Calculated properties

## wurtzite ZnSe in P6_3mc, no. 186
GGA-PBEsol results
ΔEf: -0.66 eV/atom
experiment: ZnSe (F-43m): formation enthalpy -160 kJ/mol, or -0.85 eV/atom (298 K, thermochemical tables)

## hafnium germanide (Hf2Ge) in I4/mcm, no. 140, (001) biaxial strain, ε = +2.4%
GGA-PBEsol results
E_strain: 19.75 meV/atom
average of the two in-plane principal stresses (tension taken as positive): 6.708 GPa

## strontium magnesium antimonide (SrMg2Sb2) in C2/m, no. 12
PET-OMAD-S (machine-learned potential) results
polycrystalline shear modulus in the Voigt-Reuss-Hill approximation: 25.42 GPa
aggregate Young's modulus Y (VRH): 62.47 GPa
maximum zone-centre vibrational frequency of the computational cell: 268.3 cm^-1
ν (Hill average): 0.229
longitudinal wave speed cL in a polycrystal: 4.113 km s⁻¹
transverse wave speed cT in a polycrystalline solid: 2.439 km s⁻¹

## TiWN in P3m1, on the lattice of TiWC
r²SCAN results
phonon contribution to the basal-plane electrical resistivity at 300 K: 23.11 μΩ·cm
phonon-limited electrical resistivity ρc at 300 K: 17.98 μΩ·cm
electron-phonon mass enhancement parameter λ: 0.554
average distance an electron travels between collisions at 300 K: 4.862 nm

## zinc-blende AlAs in F-43m, no. 216, (110) biaxial strain, ε = +1.5%
GGA-PBEsol results
bulk modulus B0: 66 GPa
experiment: unstrained AlAs (F-43m): bulk modulus 77.2 GPa

## cadmium chloride (CdCl2) in R-3m, no. 166
PBE+D3(BJ) results
remark: doubtful
lattice thermal conductivity parallel to c (300 K): 0.708 W/m·K
isotopically pure lattice thermal conductivity κ_pure at 300 K, averaged over x, y and z: 2.233 W/m·K

## K3As in P63/mmc
HSE06@PBE results
calculated bandgap energy: 0.76 eV

## intermetallic NiZn3 in P4/mmm, no. 123, in the unit cell of NiCu3
GGA-PBEsol results
⟨dNN⟩: 2.437 Å
mean distance d_avg of the 12 nearest atoms from the Zn site: 2.518 Å

## ThCr2Si2-type Pd2BaAs2
GGA-PBE results
DOS within ~0.2 eV of EF: 0.447 states/eV per atom

## rock-salt ScAs in Fm-3m, +2% biaxial strain in the (001) plane, other dimensions held
PW91 results
DOS within ~0.2 eV of EF: 0.135 states/eV per atom

## γ-ZrH in P4_2/mmc, no. 131, applied [001]–[100] shear of +1.5%
GGA-PBEsol results
⟨dNN⟩: 2.023 Å
shortest Zr–neighbor distance in the first coordination shell: 2.023 Å
longest center-to-vertex distance in the Zr coordination polyhedron: 2.028 Å

## Mo2RhPt in P4mm, on the lattice of Ru2RhPt
GGA-PBE results
calculated bandgap energy: 0.00 eV

## rock-salt PbSe in Fm-3m, -2% uniaxial strain along [001]
GGA-PBEsol results
remark: doubtful: the gap is so narrow that the bands may be crossed or inverted
calculated bandgap energy: 0.10 eV
experiment: unstrained PbSe (halite, Fm-3m): band gap 0.27 eV

## B2 CuPd in Pm-3m, no. 221
GGA-PBEsol results
remark: doubtful
intrinsic resistivity at 300 K: 4.4 μΩ·cm
experiment: resistivity 5.48 μΩ cm (polycrystal, 295 K, resistometry)

## ordered YSc0.5Al0.5N2 in R-3m, no. 166
PET-OMAD-S (machine-learned potential) results
bulk modulus B0: 184 GPa

## TiPtSi in Pnma
GGA-PBEsol results
remark: without LO-TO splitting
highest optical phonon frequency at Γ: 452 cm^-1

## 3C-SiC in F-43m, no. 216, at a pressure of 5 GPa
SCAN results
calculated bandgap energy: 1.69 eV
experiment: SiC (3C, F-43m) at ambient pressure: band gap 2.2 eV (bulk)

## nickel silicide (NiSi2) in Fm-3m, no. 225, at a pressure of 5 GPa
CHGNet 0.3.0 (machine-learned potential) results
V/N: 12.7 Å³ per atom
experiment: NiSi2 (Fm-3m) at ambient pressure: volume 13.17 Å³/atom (diffraction)

## hcp Hf, at a pressure of 4.5 GPa
LDA results
V/N: 20.2 Å³ per atom
experiment: Hf (P63/mmc) at ambient pressure: volume 22.38 Å³/atom (diffraction)

## ZrNb2CN2 in P3m1, no. 156
GGA-PBEsol results
second-order elastic constant C33: 462.3 GPa
second-order elastic constant C44: 219.0 GPa
intraband plasma frequency ωp (isotropic average): 7.312 eV
intraband plasma frequency ωp (E ∥ ab): 7.350 eV
Drude plasma energy ħω_p along the c axis: 7.236 eV
⟨ρλ⟩ (orientational average): 7.127 10⁻¹⁶ Ω m²

## cubic TiC, at a pressure of 6 GPa
MACE-MPA-0 (machine-learned potential) results
remark: without LO-TO splitting
highest optical phonon frequency at Γ: 484 cm^-1

## rock-salt LuS in Fm-3m
r²SCAN results
intrinsic resistivity at 300 K: 27.4 μΩ·cm

## titanium niobium nitride (TiNbN) in P3m1, no. 156
PET-OMat-S (machine-learned potential) results
ΔEf: -1.11 eV/atom

## NiAs-type SnIr
r²SCAN results
DOS within ~0.2 eV of EF: 0.367 states/eV per atom
average vF: 8.494 10⁵ m/s
intraband plasma frequency ωp (isotropic average): 6.442 eV
intraband plasma frequency ωp (E ∥ ab): 6.965 eV
Drude plasma energy ħω_p along the c axis: 5.242 eV
⟨ρλ⟩ (orientational average): 11.20 10⁻¹⁶ Ω m²

## rock-salt ScSb in Fm-3m, no. 225
r²SCAN results
intrinsic resistivity at 300 K: 16.8 μΩ·cm

## hcp Zn, ε_[11-20] = +2.4%, uniaxial
rev-vdW-DF2 results
calculated bandgap energy: 0.00 eV
experiment: unstrained Zn (P63/mmc): band gap 0 eV (a metal, no gap)

## Ti in P6/mmm, no. 191, at a pressure of 12 GPa
GGA-PBEsol results
ΔV/V: -8.274 %

## D022 Al3Ta in I4/mmm, no. 139
GGA-PBE results
DOS within ~0.2 eV of EF: 0.165 states/eV per atom
average vF: 3.384 10⁵ m/s

## lithium copper phosphide (LiCu2P2) in I4/mmm, no. 139
GGA-PBEsol results
V/N: 13.9 Å³ per atom
experiment: volume 14.43 Å³/atom (diffraction)

## indium gallium aluminum phosphide (InGaAlP3) in P3m1, no. 156, ε_[0001] = +0.8%, uniaxial
HSE06@PBE results
calculated bandgap energy: 1.93 eV

## intermetallic TiRhCoAl in P4mm, no. 99
GGA-PBE results
remark: doubtful
Drude plasma energy ħω_p along the c axis: 2.114 eV

## intermetallic WTa2Pt in P4/mmm, no. 123
EAM (force field) results
remark: doubtful: it relaxed to a cell whose proportions differ from the given one's by over 8%
bulk modulus B0: 207 GPa